| compound | space group | theory | remark | ω_max(Γ) [1/cm] | measured |
|---|---|---|---|---|---|
| chromium tribromide | R-3 | HSE06+D3 | D3 may have made this false; without LO-TO splitting | 319 | highest zone-centre phonon = 278 cm⁻¹ (rhombohedral BiI3 type, single crystal, Raman spectroscopy) |